First-principles data

PbVO3Cl (space group Pnma) by HSEsol -> average volume per atom 16 Å^3/atom
rock-salt NaBr (space group Fm-3m) by r2SCAN0 -> εs 6; vs measured: static permittivity = 5.99 (at 2 MHz)
gadolinium dicarbide (GdC2) (space group I4/mmm) by HSE06+D3 -> formation enthalpy -0.2 eV atom⁻¹; vs measured: formation enthalpy = -101.2 kJ/mol (298 K, solid-state galvanic cell)
cubic indium oxide by revTPSS -> lattice parameter a 10.202 Å; vs measured: a = 10.118 Å (bcc cubic)
orthorhombic lead chloride by vdW-DF3-opt2 -> lattice parameter a 7.569 Å, cell parameter along the b axis 4.521 Å, lattice constant c 9.083 Å; vs measured: a = 7.605 Å (compiled crystal data, on the paper's own axes)
Ce15B8N25 (space group R-3c) by PBE+D3 -> formation enthalpy -1.5 eV atom⁻¹
orthorhombic Sb2Se3 (space group Pnma), on the r2SCAN+rVV10 structure by DD-RSH-CAM with spin-orbit coupling -> calculated minimum direct band gap 1.28 eV; vs measured: smallest direct gap = 1.17 eV (orthorhombic, 298 K)
mullite-type Bi2Ga4O9 by DFT-PBEsol -> average volume per atom 13 Å^3/atom; vs measured: volume = 12.65 Å³/atom (293 K, diffraction)